| crystal | space group | case | experiment | functional | remark | result |
|---|---|---|---|---|---|---|
| AlBNP | R3m | - | - | r2SCAN meta-GGA | - | volume per atom 11.4 Å³/atom |
| 4H-ZnS | P6₃mc | ε_biax = +0.5% in the (0001) plane | - | PET-OMat-S+D3(BJ) (machine-learned potential) | - | E_strain 0.460 meV atom⁻¹; ⟨σ∥⟩ (tension positive) 0.745 GPa |
| PdCuNiSn | F-43m | on the lattice of AgCuNiSn | - | GGA-PBEsol | - | magnetization M 0.00 μB per atom |
| NaBiS2 | R-3m | - | NaBiS2 (alloy, Fm-3m): band gap = 1.4 eV (nanostructure, optical absorption) | GGA-PBEsol | - | calculated Eg^dir 1.547 eV |
| InGa4AlAs6 | P3m1 | - | - | GGA-PBEsol | doubtful: the gap is so narrow that the bands may be inverted | CBM effective mass 0.03 m_e |
| AlCuLi₆ | P6̄m2 | - | - | DFT-LDA | - | electronic density of states near the Fermi level (within about 0.2 eV) 0.375 states/eV per atom |
| W2Mo2S5Se3 | Pm | +1.2% uniaxial strain along [100] | - | PBE+D3(BJ) | - | volume per atom 18.5 Å³/atom |
| WAu₂S₄ | P4̄2m | -1.5% uniaxial strain parallel to [110] | - | PBE+D3(BJ) | doubtful | static εr 7.8 |
| Ta₂LiKO₆ | R3 | P = 3 GPa | - | revPBE | - | volume per atom 12.5 Å³/atom |
| ZnSiN2 | P3m1 | +2% uniaxial strain along [0001] | - | HSE06 hybrid DFT | - | calculated bandgap energy 1.77 eV |
| Al₂GaB₂N₅ | R3m | - | - | DFT-LDA | - | calculated Eg^dir 3.654 eV |
| TaAlO₄ | P4̄m2 | lattice fixed to that of ScTaO₄ | - | GGA-PBE | - | average nearest-neighbour interatomic distance 1.954 Å; average Al-site bond length (4 nearest neighbors) 1.961 Å |
| Cu3Au-type Ir₃Zr | - | - | - | DFT-LDA | without LO-TO splitting | highest-frequency Γ mode without LO–TO splitting 221 1/cm |
| TaAgO₃ | R3̄c | +1.5% uniaxial strain parallel to [0001] | unstrained TaAgO3 (perovskite type): density = 9.244 g/cm³ (X-ray cell volume) | GGA-PBEsol | - | cell length a 5.449 Å; unit-cell parameter c 14.03 Å; crystal density 9.305 g/cm³; average nearest-neighbour interatomic distance 2.066 Å; shortest Ta nearest-neighbour distance 1.995 Å; distance from Ta to its farthest first-shell neighbor 1.995 Å |
| La2LuAlO6 | C2/m | +1.6% uniaxial strain along [001] | - | r2SCAN meta-GGA | - | distance from O to its farthest first-shell neighbor 2.402 Å; mean ε_trans -0.503 % |
| Pb₂Cs₂Cl₃Br₃ | Cm | ε_biax = -0.8% in the (100) plane | - | DFT-LDA | - | volume per atom 36.2 Å³/atom |
| YGaInN3 | P3m1 | - | - | r2SCAN+rVV10 | - | elastic stiffness c33 370.2 GPa; elastic stiffness c44 84.46 GPa; polycrystalline Poisson's ratio ν (Hill average) 0.330; longitudinal wave speed cL in a polycrystal 6.325 km/s; vt (polycrystal) 3.187 km/s; θD from elastic constants 463.3 K |
| ordered GeS₀.₅Se₀.₅ | - | 2D sheet | - | GGA-PBE | doubtful: it relaxed to a cell whose proportions differ from the given one's by over 8%; without LO-TO splitting | highest-frequency Γ mode without LO–TO splitting 297 1/cm |
| Ga4Se3S | P3m1 | +1% uniaxial strain along [1-100] | - | PBE+D3(BJ) | - | CBM effective mass 0.13 m_e |
| Hf₂GeSiO₈ | P3m1 | - | - | GGA-PBEsol | - | formation energy -2.65 eV/atom |
| InMn₂BiO₆ | R3 | - | - | CHGNet 0.3.0 (machine-learned potential) | - | volume per atom 12.6 Å³/atom |
| AlGa₅P₆ | P3m1 | ε_biax = -1% in the (0001) plane | - | GGA-PBE | - | lowest q = 0 optical phonon frequency ν_opt (minus sign if imaginary) 48.89 1/cm; average ε∞ 9.899 |
| ordered Sc₀.₅In₀.₅N | P4/mmm | - | - | WC | - | ΔE vs. C2/m order 28.86 meV atom⁻¹ |
| In₂Ni₃PBr | R3m | ε_biax = -2% in the (0001) plane | - | GGA-PBEsol | - | volume per atom 15.9 Å³/atom |